RuCu2Al (Fm-3m)
functional: DFT-PBEsol
density of states within about 0.2 eV of the Fermi level: 0.595 states/eV per atom
mean Fermi velocity: 3.801 10⁵ m/s
elastic constant C11: 180.7 GPa
elastic constant C12: 194.1 GPa
elastic constant C44: 110.0 GPa
Drude plasma energy (mean over directions): 4.801 eV

α-titanium sesquioxide, -1% biaxial strain in the (10-10) plane
functional: DFT-PBE
volume: 10.4 Å³/atom
expt.: unstrained Ti2O3 (R-3c): volume 10.44 Å³/atom (diffraction)

MgCdZn₄O₆ (Cm)
functional: SevenNet-l3i5 (machine-learned potential)
bulk modulus: 120 GPa

Zr₃Ti₂Si₃ (P6₃/mcm)
functional: MACE-MPA-0 (machine-learned potential)
formation energy: -0.85 eV/atom

Li₂NiCo₃O₈ (R3m)
functional: PET-OMat-S (machine-learned potential)
volume: 9.6 Å³/atom

Mo₂S₃Se (Pm)
functional: PBE+D3(BJ)
formation energy: -0.93 eV/atom

lanthanum yttrium oxide (LaYO₃) (P3m1), +2.4% biaxial strain in the (0001) plane, other dimensions held
functional: HSE06@PBE
computed smallest direct gap: 6.052 eV

Mn₂ReCSn (P4/mmm)
functional: MACE-MPA-0 (machine-learned potential)
volume: 12.8 Å³/atom

HfZrO4 (Pmmn), -1.6% biaxial strain in the (001) plane
functional: DFT (LDA)
longest distance from Hf to its first shell of neighbours: 2.292 Å
strain normal to the (001) plane: 0.773 %

h-MgO (P63/mmc), started as P63/mmc
functional: DFT (r2SCAN)
computed band gap: 4.16 eV
expt.: MgO (Fm-3m): band gap 7.7 eV (direct, optical)

InBr, sheet
functional: DFT (LDA)
computed band gap: 2.35 eV

CaCu₅ (P6/mmm), on the lattice of YCu5
functional: DFT-PBEsol
mean distance to the nearest neighbour: 2.533 Å
mean distance from the Ca site to its 18 nearest neighbours: 3.083 Å